Within DFT-PBEsol, monoclinic ordered Sn₀.₅Ge₁.₅SiN₄ (space group Pm) is found to have a unit-cell parameter a of 7.944 angstrom, a b of 3.077 angstrom, a cell length c of 8.071 angstrom, a ρ of 4.871 g/cm3, a nearest-neighbor distance averaged over all atoms of 1.802 angstrom and a ∠(a, c) of the conventional cell of 119.3 degrees.
cubic Tb₂Co₂₁C₆ (space group Fm3̄m) was studied in DFT-PBE, where its unit-cell parameter a equals 10.55 angstrom.
orthorhombic ordered W₀.₅Mo₀.₅ (space group Cmmm) (uniaxial [001] strain of +1%) was studied in DFT-PBEsol, where its unit-cell parameter a equals 3.136 angstrom, its b equals 4.424 angstrom, its cell length c equals 4.498 angstrom, its ρ equals 14.89 g/cm3, its nearest-neighbor distance averaged over all atoms equals 2.711 angstrom and its d_min(W–first shell) equals 2.711 angstrom.
LiC12 (space group P6/mmm) (-1.2% uniaxial strain along [1-100]) was studied in PBE+D3(BJ), where its unit-cell parameter a equals 4.253 angstrom, its cell length c equals 6.976 angstrom, its ρ equals 2.280 g/cm3, its nearest-neighbor distance averaged over all atoms equals 1.489 angstrom, its d_min(Li–first shell) equals 2.330 angstrom and its first-shell Li bond distance (max.) equals 2.340 angstrom. As measured, unstrained LiC12 (P6/mmm) has a = 4.288, c = 7.066 Å.
orthorhombic Ga₃Al₃P₄As₂ (space group Pmm2) (uniaxial [010] strain of +2%) was studied in DFT-PBE, where its unit-cell parameter a equals 3.950 angstrom, its b equals 4.031 angstrom, its cell length c equals 16.57 angstrom, its ρ equals 3.550 g/cm3, its nearest-neighbor distance averaged over all atoms equals 2.411 angstrom and its d_min(Ga–first shell) equals 2.402 angstrom.
Ni2In-type MnCoGe (+2.4% equibiaxial strain in (0001)) was studied in DFT-PBE, where its unit-cell parameter a equals 4.178 angstrom, its cell length c equals 5.064 angstrom, its ρ equals 8.091 g/cm3, its nearest-neighbor distance averaged over all atoms equals 2.452 angstrom, its d_min(Mn–first shell) equals 2.532 angstrom and its first-shell Mn bond distance (max.) equals 2.724 angstrom. Experiment gives unstrained MnCoGe (P63/mmc) a = 4.067, c = 5.284 Å (neutron diffraction).
rhombohedral BiFe₂AlO₆ (space group R3) (-0.8% equibiaxial strain in (0001)) was studied in DFT-PBE, where its unit-cell parameter a equals 5.216 angstrom, its cell length c equals 14.26 angstrom, its ρ equals 6.581 g/cm3, its nearest-neighbor distance averaged over all atoms equals 1.976 angstrom, its d_min(Al–first shell) equals 1.951 angstrom and its first-shell Al bond distance (max.) equals 1.957 angstrom.
tetragonal CoSb₂O₆ (cobalt antimonate) (space group P4₂/mnm) was studied in PBE+U, where its unit-cell parameter a equals 4.726 angstrom and its cell length c equals 9.424 angstrom. Measurements on it find a = 4.64, c = 9.25 Å (trirutile).